formula  space group  system  theory  remark  result  experimental value
Fe<sub>8</sub>Pd<sub>3</sub>Pt<sub>2</sub>Ni<sub>3</sub>  Amm2  -  SevenNet-0 (machine-learned potential)  -  average volume per atom 13 Å^3/atom  -
Cd<sub>2</sub>Hg<sub>3</sub>S<sub>5</sub>  R3m  +2.4% uniaxial strain along [1-100], other dimensions held  PBEsol  -  calculated energy band gap 0.0 eV  -
rock-salt CdTe  Fm-3m  -0.75% biaxial strain in the (111) plane  LAK  -  average volume per atom 30 Å^3/atom  unstrained CdTe (F-43m): volume 34.01 Å³/atom (diffraction)
Cs2CoF6  Fm-3m  -  PBEsol  doubtful  average volume per atom 19 Å^3/atom  volume 19.68 Å³/atom (diffraction)
Pb6SiGeO2  P4/mmm  -  HSE06  without LO-TO splitting  highest optical phonon frequency at Γ 361 cm^-1  -
NbWC<sub>2</sub>  Pmm2  +3% uniaxial strain along [100], other dimensions held  BEEF-vdW  -  calculated energy band gap 0.0 eV  -
K<sub>5</sub>AgO<sub>2</sub>Po  P4/mmm  -  WC  -  elastic Debye temperature θ<sub>D</sub> 198.9 K  -
RuCo<sub>2</sub>GeSi<sub>2</sub>  Amm2  +1% uniaxial strain along [001]  PBEsol  -  lattice parameter along the a axis 2.848 Å; unit-cell parameter b 4.024 Å; cell length c 12.24 Å; ρ<sub>calc</sub> 8.231 g/cm3; average nearest-neighbor distance 2.449 Å; shortest Si–neighbor distance in the first coordination shell 2.417 Å  -
CoPtIr<sub>2</sub>Ge<sub>2</sub>Si<sub>6</sub>  Pm  -3% biaxial strain in the (001) plane, other dimensions held  r2SCAN  -  density of states within about 0.4 eV of the Fermi energy 0.245 states/eV per atom; mean biaxial stress (tension positive) -12.75 GPa  -
Mo2SSe3  Pmm2  -  PET-OMAD-S+D3(BJ) (machine-learned potential)  -  relative energy E<sub>rel</sub> (reference: P21/m ordering) -0.273 meV/atom  -
ScHSSe  Cmc21  +1% biaxial strain in the (010) plane  HSE06+D3(BJ)  -  electron effective mass m* 0.89 m_0  -
Hf2ZrTiSe8  C2/m  -  r2SCAN+rVV10  -  average volume per atom 25 Å^3/atom  -
Rb<sub>2</sub>CsYF<sub>6</sub>  Fm-3m  -  LDA  -  average volume per atom 22 Å^3/atom  -
Ca<sub>2</sub>Ta<sub>2</sub>O<sub>7</sub>  Fd-3m  +0.5% uniaxial strain along [110]  r2SCAN  -  electron effective mass m* 0.71 m_0  -
C<sub>20</sub>H<sub>20</sub>F<sub>6</sub>O<sub>4</sub>PS<sub>12</sub>  P-1  at 0.5 GPa  OFR2  -  density of states within about 0.4 eV of the Fermi energy 0.067 states/eV per atom  -
rhombohedral LaFeO<sub>3</sub>  -  +1% uniaxial strain along [11-20]  r2SCAN  doubtful: the cells may differ in a second way, such as a distortion that only some of them made, so their differences needn't come from the stated change  magnetization M 1.0 μB/atom  unstrained LaFeO3 (orthorhombic perovskite, Pnma): saturation moment per atom 0.0088 μB (single crystal, in a saturating field, weak ferromagnetic moment of canted antiferromagnet, bulk)